Simulation summary

ZrV₃C₄ [Pm-3m], lattice parameters set to TaV₃C₄ values | r2SCAN meta-GGA (remark: without LO-TO splitting) | highest-frequency Γ mode without LO–TO splitting 837 cm^-1
NbNi₂Zn [P4/mmm] | r2SCAN meta-GGA | formation enthalpy -0.22 eV per atom
rutile GeO₂ [P4₂/mnm], biaxially strained by +1% in the (110) plane | rigid-ion Morse (force field) | strain energy 3.607 meV atom⁻¹ | ⟨σ∥⟩ (tension positive) 6.053 GPa
Ga₂Al₃As₅ [Cm] | DFT (PBEsol) | lowest zone-centre optic mode frequency (negative when imaginary) 69.07 cm^-1
In2O3 [C2/m], -1.5% uniaxial strain along [100] | PET-OMAD-S (machine-learned potential) | volume 12.3 Å³/atom; vs measured: unstrained In2O3 (R-3c): volume = 12.61 Å³/atom (diffraction)
WNb₂AlC₂ [P3m1] | HSE06 hybrid DFT | calculated energy gap 0.00 eV
MgCdZn2S4 [P3m1] | PET-OMat-S+D3(BJ) (machine-learned potential) | volume 21.5 Å³/atom
SnMo2CGe2 [I-4m2] | MS-B86bl | volume 19.4 Å³/atom